{"compound": "Hf4C3N", "space_group": "Pm-3m, #221", "method": "PW91", "computed E_gap [eV]": 0.00}
{"compound": "C15 ScIr2", "space_group": "Fd-3m", "system": "Lu substituting for Sc, 1 in 8", "method": "PET-OMAD-S (machine-learned potential)", "substitution energy E_sub [eV]": 0.20}
{"compound": "MgZn4O5", "space_group": "Cm", "method": "PBE", "unit-cell parameter a [Å]": 10.83, "lattice parameter b [Å]": 3.273, "c-axis length [Å]": 7.995}
{"compound": "InAlP2", "space_group": "Pmc21", "system": "(010) surface, 20.8 Å film", "method": "HSE06@PBE", "remark": "doubtful: the step to a band edge, which was taken from another method's bands, may not hold here", "computed Eg^dir [eV]": 2.441, "measured": "Al0.5In0.5P (alloy, F-43m): smallest direct gap 2.69 eV (film, 5 K)"}
{"compound": "In6PAs5", "space_group": "Cm, #8", "system": "neutral missing In atom (VIn) (site 5 of 6), 36-atom cell, from the pure elements", "method": "r2SCAN", "E_form [eV]": 3.99}
{"compound": "KInTe2(101) surface", "space_group": "I4/mcm, #140", "system": "5.5 Å film", "method": "PBE", "CBM depth below vacuum [eV]": 2.28}
{"compound": "In2Al3Sb5", "space_group": "Cm", "system": "neutral In vacancy (site 1 of 2), 30-atom cell, from the pure elements", "method": "PBE", "remark": "doubtful", "E_form [eV]": 1.94}
{"compound": "InGaAl2N4(010) surface", "space_group": "Cm, #8", "system": "8.1 Å film", "method": "PBE", "CBM depth below vacuum [eV]": 4.07}